## CuAu-ordered GaAlAs2 (P-4m2, tetragonal), +2% axial strain along [001] at fixed cross-section
HSE06@PBE results
calculated min. direct gap: 1.835 eV

## TiSi2O6 (C222)
PBE+U results
calculated min. direct gap: 4.320 eV

## Ca3SiTe (P3m1, trigonal), at the lattice parameters of Ca3SiSe
HSE06+D3(BJ)-ATM results
calculated min. direct gap: 1.351 eV

## InGaPAs (R3m, rhombohedral)
HSE06 results
calculated min. direct gap: 0.455 eV

## WMoO6, freestanding sheet, under an in-plane biaxial strain of -1.5%
LDA results
calculated min. direct gap: 1.556 eV

## alpha-germanium monosulfide, +2% uniaxial strain parallel to [010]
GW (G0W0@PBE) results
calculated min. direct gap: 1.658 eV
experiment: unstrained GeS (Pnma): smallest direct gap 1.6 eV (single crystal, room-temperature absorption)

## AsSbSTe2, freestanding sheet, under an in-plane biaxial strain of -2%
PBE results
calculated min. direct gap: 0.977 eV

## SiGe (R-3m, rhombohedral), biaxially strained by -0.5% in the (0001) plane
PBE0@PBE results
calculated min. direct gap: 2.205 eV

## Pb3Si3N8 (Pm), on the lattice of Ge3Si3N8
HSE06 results
calculated min. direct gap: 1.905 eV

## In2Al2S5O (C2, monoclinic), +1% uniaxial strain parallel to [100]
r2SCAN results
calculated min. direct gap: 1.198 eV

## InS, sheet, +1.5% biaxial strain in its plane
MS2 results
calculated min. direct gap: 2.144 eV

## Mg4SSeTe2 (P3m1, trigonal)
PBE results
calculated min. direct gap: 1.674 eV

## zinc-blende BP (F-43m), -1.5% uniaxial strain along [111]
PBE+D3 results
calculated min. direct gap: 3.235 eV
experiment: BP (F-43m): smallest direct gap 4.25 eV (film, photo- and electroreflectance)

## BiSbSe3, freestanding sheet
PBE results
calculated min. direct gap: 1.076 eV

## orthorhombic perovskite barium titanate, +1.5% uniaxial strain parallel to [001]
HSE06 results
calculated min. direct gap: 4.079 eV
experiment: unstrained BaTiO3 (tetragonal, P4mm): smallest direct gap 3.05 eV (single crystal, 298 K, from k^2 extrapolation, optical absorption edge)

## YIn2GaO6 (R3, rhombohedral), +1% uniaxial strain parallel to [1-100]
HSE06 results
calculated min. direct gap: 3.631 eV

## CsCu2Br3 (Cmcm, orthorhombic), at a pressure of 3 GPa
PBEsol results
calculated min. direct gap: 1.506 eV
experiment: CsCu2Br3 (Cmcm) at ambient pressure: optical gap 3.89 eV (powder, photoluminescence excitation peak at room temperature)

## YGaN2 (P3m1, trigonal)
PBE results
calculated min. direct gap: 1.293 eV

## hafnium silicate (P-42_1m, tetragonal)
r²SCANh results
calculated min. direct gap: 4.636 eV

## SrBaHf2O6 (P4/mmm, tetragonal)
HSE06 results
calculated min. direct gap: 5.453 eV

## Ga7AlP8 (P-4m2, tetragonal), biaxially strained by +1.2% in the (001) plane
HSE06@PBE results
calculated min. direct gap: 2.052 eV

## Zn3InScO6 (R3m), on the lattice of Zn3InAlO6
HSE03 results
calculated min. direct gap: 3.060 eV

## BaPbSn2O6 (Pmm2, orthorhombic), at a pressure of 8 GPa
TPSS results
calculated min. direct gap: 2.525 eV

## corundum-type Mg4Ta2O9 (P-3c1), +2.4% biaxial strain in the (11-20) plane
HSE06@PBE results
calculated min. direct gap: 6.171 eV